compound & space group & system & functional & remark & result & experiment \\
\hline
Cs$_{3}$BrI$_{2}$ & No. 123 & +1.5% biaxial strain in the (001) plane, other dimensions held & LAK & - & calculated band-gap energy 4.54 eV & - \\
ScSr2VO6 & P4/mmm & - & PET-MAD-S 1.6 (machine-learned potential) & - & average volume per atom 12.4 Å³/atom & - \\
LaYAl$_{2}$O$_{6}$ & No. 121 & - & AM05 & - & electron effective mass 0.61 mₑ & - \\
YIn$_{4}$N$_{5}$ & No. 12 & - & r2SCAN meta-GGA & without LO-TO splitting & ω$_{max}$(Γ) 579 cm^-1 & - \\
ordered Ge$_{0.5}$Si$_{0.5}$O$_{2}$ & No. 150 & +2% uniaxial strain along [0001] & HSE06@PBE & - & calculated min. direct gap 5.518 eV & - \\
cubic zirconium carbide & - & - & r2SCAN meta-GGA & - & average volume per atom 13.1 Å³/atom & volume 12.98 Å³/atom (298 K, diffraction) \\
HfMo2ReS8 & P3m1 & -4.5% uniaxial strain along [0001] & MS2 & - & density of states N(E) averaged over approximately E$_{F}$ ± 0.4 eV 0.267 states/eV per atom; spin polarization near the Fermi level 8.89 %; max. atomic spin moment m$_{s}$ 0.178 Bohr magnetons & - \\
Ta2W2Se5Te3 & P3m1 & -0.75% biaxial strain in the (0001) plane & PBE+D3(BJ) & - & cell length a 3.382 angstrom; cell length c 26.43 angstrom; theoretical density 9.562 g/cc; average nearest-neighbour interatomic distance 2.632 angstrom; shortest center-to-vertex distance in the Se coordination polyhedron 2.542 angstrom; distance from Se to its farthest first-shell neighbor 2.586 angstrom & - \\
Ga4P3As & Amm2 & +2.25% uniaxial strain along [100] & DFT (PBEsol) & doubtful & mean electronic dielectric constant ε$_{∞}$ 11.45; n$_{avg}$ (long-wavelength limit, mean over directions) 3.384 & - \\
FeCoPtNi & No. 47 & +3% shear strain between [010] and [100] & WC & - & density of states N(E) averaged over approximately E$_{F}$ ± 0.2 eV 0.713 states/eV per atom; average v$_{F}$ 3.564 10⁵ m/s; spin polarization near the Fermi level -40.30 %; max. atomic spin moment m$_{s}$ 2.870 Bohr magnetons & - \\
WSTe & - & sheet & DFT (PBE) & doubtful & ionization potential (IP) 4.29 eV & - \\
InAlO$_{3}$ & No. 155 & - & DFT-LDA & doubtful: it includes the strain energy of another functional's geometry & formation energy from the elements -2.49 eV per atom & - \\
ordered CdS$_{0.5}$Se$_{0.5}$ & No. 31 & - & PBEsol+SOC & - & calculated band-gap energy 0.46 eV & - \\
CdCuPb2O4 (cadmium copper lead oxide) & I4mm & - & rVV10 & - & density of states N(E) averaged over approximately E$_{F}$ ± 0.4 eV 0.237 states/eV per atom & - \\
Co$_{3}$Cu & No. 164 & - & DFT (PBEsol) & - & magnetization M 1.16 Bohr magnetons per atom & - \\
Li$_{2}$MgC$_{2}$O$_{6}$ & No. 148 & - & DFT (PBEsol) & - & theoretical density 2.627 g/cc; average nearest-neighbour interatomic distance 1.488 angstrom; cell length a 4.697 angstrom; cell length c 15.71 angstrom; Li-site bond length averaged over the 6 nearest neighbours 2.243 angstrom & - \\
ordered Sc$_{0.5}$In$_{0.5}$N & No. 166 & -1% biaxial strain in the (10-10) plane & WC & - & calculated min. direct gap 2.337 eV & - \\
Al$_{4}$AsN$_{3}$ & No. 215 & - & DFT (PBE) & - & theoretical density 3.507 g/cc; average nearest-neighbour interatomic distance 2.026 angstrom; cell length a 4.740 angstrom; N-site bond length averaged over the 4 nearest neighbours 1.992 angstrom & - \\
ordered MoSe$_{1.25}$Te$_{0.75}$ & No. 6 & -1.5% biaxial strain in the (001) plane & r2SCAN+D3(BJ)-ATM & - & strain-induced change in total energy 6.219 meV/atom; ⟨σ$_{∥}$⟩ (tension positive) -2.977 GPa & - \\
Ni$_{5}$Al$_{3}$ & No. 65 & -1% biaxial strain in the (001) plane & PET-OMat-S (machine-learned potential) & - & strain-induced change in total energy 2.088 meV/atom; ⟨σ$_{∥}$⟩ (tension positive) -2.884 GPa & - \\
Ge$_{2}$SiN$_{4}$ & No. 122 & -3% uniaxial strain along [100] & PBE+D3 & - & calculated min. direct gap 2.581 eV & - \\
titanium dioxide & No. 136 & on the lattice of VO2 & DFT-LDA & - & calculated band-gap energy 1.81 eV & unstrained TiO2 (rutile, P42/mnm): band gap 3.1 eV (nominal reported gap) \\
Bi$_{2}$Te$_{2}$Se & No. 160 & +1.6% uniaxial strain along [1-100] & rev-vdW-DF2 & - & electron effective mass 0.10 mₑ & - \\
Ba$_{2}$RuTaO$_{6}$ & No. 123 & - & HSE03 & - & magnetization M 0.11 Bohr magnetons per atom & - \\
In5P2As3 & R3m & - & GFN1-xTB (tight binding) & - & C$_{44}$ 14.78 GPa; Poisson's ratio (Hill) 0.365; Vickers hardness H$_{V}$ from an empirical formula 2.622 GPa; longitudinal acoustic velocity (polycrystalline average) 3.958 km/s; polycrystalline shear wave velocity 1.825 km/s; Debye temperature Θ$_{D}$ from the average sound velocity 203.0 K & - \\
SrBiSe2F & - & sheet, on the lattice of SrBiS2F & DFT (PBEsol) & - & ionization potential (IP) 5.12 eV & - \\
hexagonal nickel(II) telluride & - & - & r2SCAN meta-GGA & without LO-TO splitting & ω$_{max}$(Γ) 192 cm^-1 & - \\
MgHg3SeTe3 & P4/mmm & - & DFT (PBEsol) & - & average volume per atom 25.9 Å³/atom & - \\
Ga$_{2}$AlSb$_{3}$ & No. 156 & -1.6% biaxial strain in the (0001) plane & DFT (PBE) & - & cell length a 4.313 angstrom; cell length c 21.81 angstrom; theoretical density 5.026 g/cc; average nearest-neighbour interatomic distance 2.661 angstrom; shortest center-to-vertex distance in the Sb coordination polyhedron 2.659 angstrom; distance from Sb to its farthest first-shell neighbor 2.702 angstrom & - \\
manganese disulfide & No. 227 & no spin & DFT (PBE) & - & density of states N(E) averaged over approximately E$_{F}$ ± 0.4 eV 1.378 states/eV per atom & - \\
KLaHf$_{2}$S$_{6}$ & No. 123 & - & r2SCAN meta-GGA & - & electron effective mass 0.29 mₑ & - \\
iron telluride & No. 67 & - & rev-vdW-DF2 & - & theoretical density 6.978 g/cc; average nearest-neighbour interatomic distance 2.532 angstrom; cell length a 5.185 angstrom; cell length b 5.364 angstrom; cell length c 6.278 angstrom; Te-site bond length averaged over the 4 nearest neighbours 2.532 angstrom & FeTe (tetragonal, P4/nmm): density 6.8 g/cm³ (298 K) \\